According to PBEsol, the ZrFe₄Si₂ (100) surface [P4₂/mnm] (6.8 Å thick) has an avg. NN distance rNN of 2.349 angstrom, a film thickness t from the outermost nuclear positions of 6.363 angstrom and a smallest interatomic separation of 2.271 angstrom.

At the r2SCAN level, Mn₈Si [I4/mmm] shows an elastic stiffness c33 of 357.2 GPa, an elastic stiffness c44 of 194.0 GPa, a polycrystalline Poisson's ratio ν (Hill average) of 0.342, a longitudinal wave velocity of the polycrystalline aggregate of 7.208 km/s, a vt (polycrystal) of 3.533 km/s and a θD from elastic constants of 538.3 K.

According to HSE06, Li4Si2SeS5 [Cm] has an electron effective mass m* of 0.57 m_e.

At the HSE06 level, ordered In₀.₂Al₀.₈N [Imm2] shows a theoretical widest gap in the density of states around EF of 3.449 eV and a theoretical ε(lowest unoccupied) − ε(highest occupied) of 3.449 eV. Experiment gives In0.2Al0.8N (alloy, P63mc) a band gap of 4.44 eV (film, in the basal plane, 300 K, spectroscopic ellipsometry).

At the r2SCAN+rVV10 level, the FeRhPdZn (110) surface [F4̄3m] (6.3 Å thick) shows a DOS within ~0.2 eV of EF of 0.506 states/eV per atom, a spin polarization around the Fermi energy of -46.83 % and a maximum spin magnetic moment on a single atom of 3.500 μ_B.

At the PBEsol+DMFT level, FePt₄Zn [P4/mmm] shows a maximum long-time d-shell magnetic moment in the paramagnetic phase of 2.551 μ_B and a max. d-shell μ_inst of 2.773 μ_B.

According to rVV10, an isolated sheet of zirconium(IV) sulfide [R3̄m] (N = 5 layers) has an electron effective mass m* of 0.51 m_e.

At the MACE-MPA-0+D3(BJ) (machine-learned potential) level, CuSbSTe [C2/m] shows a volume of 23.8 Å³/atom.

According to r2SCAN, a neutral zirconium vacancy in Al₄Hf₂ZrC₆ [R3̄m] (52-atom host supercell) has a DOS within ~0.4 eV of EF of 0.251 states/eV per atom.

According to r2SCAN+D3(BJ), an isolated sheet of SbVS₄ [P2/m] (N = 3 layers) has an avg. NN distance rNN of 2.390 angstrom, a thickness t measured between outermost atomic centres of 14.47 angstrom and a mean interlayer spacing ⟨d⟩ of 5.798 angstrom.

At the SevenNet-l3i5 (machine-learned potential) level, WCuAl [P3112] shows a volume of 14.4 Å³/atom.

According to HISS, Mo₃W₅Cr [Imm2] has a DOS within ~0.4 eV of EF of 0.343 states/eV per atom.

According to MS0, a neutral aluminum vacancy (next to 4 Al, 6 Co and 4 Cu) in Co₃CuAl₂ [P4mm] (24-atom host supercell) has a DOS within ~0.4 eV of EF of 0.529 states/eV per atom, a spin polarization around the Fermi energy of -30.98 % and a maximum spin magnetic moment on a single atom of 1.589 μ_B.

At the HSE06 level, a neutral Hf-on-Zr antisite in Hf3Zr3GaBi2 [P-62m] (27-atom cell) shows a DOS within ~0.4 eV of EF of 0.298 states/eV per atom.

At the r2SCAN level, HfIrCoIn [Imm2] shows a DOS within ~0.4 eV of EF of 0.320 states/eV per atom, a spin polarization around the Fermi energy of 58.31 %, a modulus of rigidity (Hill average) of 77.54 GPa, a Hill-averaged Young's modulus of 203.5 GPa, a maximum spin magnetic moment on a single atom of 1.380 μ_B and a polycrystalline Poisson's ratio ν (Hill average) of 0.312.

According to PBEsol, MoRu₄Al₃ [I4/mmm] has a DOS within ~0.2 eV of EF of 0.408 states/eV per atom, a modulus of rigidity (Hill average) of 119.1 GPa, a Hill-averaged Young's modulus of 307.6 GPa, an elastic stiffness c11 of 409.9 GPa, an elastic stiffness c12 of 160.7 GPa and an elastic stiffness c13 of 164.7 GPa.